Computed values

[SevenNet-l3i5 (machine-learned potential)] Ru4RhCo3 [Pmm2], +2% biaxial strain in the (001) plane: volume = 13 Å³/atom
[HSE06] BaSrTi2O6 [Pm]: calculated band gap = 3.6 eV; vs experiment: Ba0.5Sr0.5TiO3 (alloy, Pm-3m): optical gap 3.2 eV (film, spin-coated at 8000 rpm on Si(100), annealed 850 C, reflectance Tauc plot)
[GFN1-xTB (tight binding)] willemite-II Si3N4 [I-43d], -1% biaxial strain in the (111) plane (remark: doubtful): hole mass (harmonic mean over directions) = 2.211 m_e
[MACE-MPA-0+D3(BJ) (machine-learned potential)] KBaTiNbO₆ [F4̄3m, cubic]: formation energy = -3.0 eV/atom
[LDA] SnSiO₄ [P2₁/c, monoclinic], +2% strain along the [100] axis, no transverse cell relaxation: mean electron effective mass = 0.29 m_e
[PBEsol] bismuth selenide, freestanding sheet, biaxial strain ε_∥ = +1.6%: calculated band gap = 1.0 eV
[PET-OMat-S (machine-learned potential)] rock-salt HgTe [Fm-3m], started as R-3m: bulk modulus = 51 GPa; vs experiment: HgTe (4-coordinated): bulk modulus 42.3 GPa
[PET-OMat-S (machine-learned potential)] AuTe2I [Pmma], -1.2% biaxial strain in the (001) plane: volume = 32 Å³/atom; vs experiment: unstrained AuTe2I (Pmma): volume 30.24 Å³/atom (diffraction)